Calculated properties

FeAg3C6N6 (P-31m); r²SCAN; electronic density of states near the Fermi level (within about 0.4 eV): 0.314 states/eV per atom; spin polarization P close to the Fermi level: -66.00 %; largest local spin magnetic moment μ_spin: 0.816 μ_B
HfSn3S8 (P3m1); HSE06+D3(BJ) (remark: doubtful: it includes the strain energy of another functional's geometry); ΔEf: -0.91 eV/atom
Pd3Ag (Cmmm); PBEsol+DMFT; maximum PM-phase persistent d-shell moment: 0.094 μ_B; max. instantaneous d moment: 0.687 μ_B; effective mass enhancement: 1.185
FeInO4 (I41md); HSE06 (remark: doubtful: this method may have relaxed the cell to another structure than the given one); calculated Eg: 1.95 eV
RbCrS2O8 (P-3); DD-r²SCANH; calculated Eg: 7.40 eV
BaSrCu2O8 (P1); PBEsol; harmonic average of the effective mass of holes over crystal directions: 2.611 m_e
PbHgSi2P4 (I-4); HSE06; calculated Eg: 0.00 eV
Gd2CN2O2 (P-3m1), +1.6% biaxial strain in the (0001) plane; vdW-DF2; largest local spin magnetic moment μ_spin: 6.754 μ_B
Ga8AsP3Sb4 (C2), on the lattice of Al8AsP3Sb4; PBE0-1/3; calculated direct band gap: 2.485 eV
In2ScBN4 (R3m), on the lattice of In2AlBN4; HSE06; calculated direct band gap: 2.225 eV
InGa3PSb3 (Amm2), +3% biaxial strain in the (100) plane, other dimensions held; r²SCAN; calculated Eg: 0.00 eV
Ni2AuIn2 (P3m1); PBEsol; electronic density of states near the Fermi level (within about 0.2 eV): 0.516 states/eV per atom
NbPt3 (Pm-3m); MACE-MPA-0 (machine-learned potential); mean atomic volume: 16.0 A^3/atom; vs measured: NbPt3 (P21/m): volume = 15.35 Å³/atom (diffraction)
Ni2CoCuSn4 (P-3m1); SevenNet-l3i5 (machine-learned potential); ΔEf: -0.13 eV/atom
CeSc2In3 (P4/mmm), on the lattice of CeY2In3; PBEsol; electronic density of states near the Fermi level (within about 0.2 eV): 1.750 states/eV per atom; spin polarization P close to the Fermi level: 45.71 %; largest local spin magnetic moment μ_spin: 0.784 μ_B
Cd4SSe2Te (P-4m2), -1% uniaxial strain along [001]; HSE06; unit-cell parameter a: 4.403 Å; c: 12.17 Å; mass per unit volume: 5.399 g/cm3; mean nearest-neighbour (NN) spacing: 2.651 Å; minimum first-shell coordination distance d_min of Cd: 2.581 Å; longest center-to-vertex distance in the Cd coordination polyhedron: 2.801 Å
cesium chlorostannate (I4/mmm), started as P4/mnc; PET-MAD-S 1.6 (machine-learned potential); mean atomic volume: 31.9 A^3/atom; vs measured: Cs2SnCl6 (Fm-3m): volume = 30.77 Å³/atom (diffraction)
Ta2Re (I4/mmm), on the lattice of Ta2Cr; PBEsol; bulk modulus: 341 GPa
KV2S2O (P4/mmm), +1.6% biaxial strain in the (001) plane; LDA; electronic density of states near the Fermi level (within about 0.4 eV): 0.383 states/eV per atom
SrMnF6 (P312), on the lattice of CaMnF6; HSE06; net magnetization: 0.38 μ_B/atom
Mn4FePtNi4 (P4mm), +0.8% biaxial strain in the (001) plane; AM05; net magnetization: 1.95 μ_B/atom
In2Ga2SSe3 (Pm), -2.4% biaxial strain in the (001) plane; HSE06+D3; mean atomic volume: 25.8 A^3/atom
RbHg2AlTe4 (I222); HSE06; electron band mass: 0.24 m_e
HfTa2WO10 (P4), at 10 GPa; r²SCAN (remark: doubtful: two programs disagree under PBEsol); extinction coefficient at 193 nm: 1.060
NiAgIr6 (P4/mmm); HSE12s (remark: doubtful: the run may have ended in a false, metastable or unconverged electronic or spin state); mean atomic volume: 14.1 A^3/atom
CaLaIrZn (Amm2), -2.25% uniaxial strain along [001]; HSEsol+SOC; mean atomic volume: 23.9 A^3/atom
MgCo2In (P4/mmm); mBEEF; mean atomic volume: 13.9 A^3/atom
V3Mo2Cr4 (P-3m1), at 10 GPa; r²SCAN; unit-cell parameter a: 4.119 Å; c: 7.599 Å; mass per unit volume: 8.220 g/cm3; mean nearest-neighbour (NN) spacing: 2.489 Å; minimum first-shell coordination distance d_min of Mo: 2.516 Å; longest center-to-vertex distance in the Mo coordination polyhedron: 2.906 Å
In2O2Te (I4/mmm), on the lattice of Bi2O2Te; HSE06; electronic density of states near the Fermi level (within about 0.2 eV): 0.229 states/eV per atom
V8Ni (I4/mmm); MEAM (force field); bulk modulus: 170 GPa
Nb16CuPt (Cmmm), +1.6% biaxial strain in the (010) plane; PBEsol; mean atomic volume: 17.3 A^3/atom
alpha-ditantalum carbide, -4.5% biaxial strain in the (10-10) plane; HSEsol; calculated Eg: 0.00 eV; vs measured: unstrained Ta2C (P-3m1): band gap = 0 eV (a metal, no gap)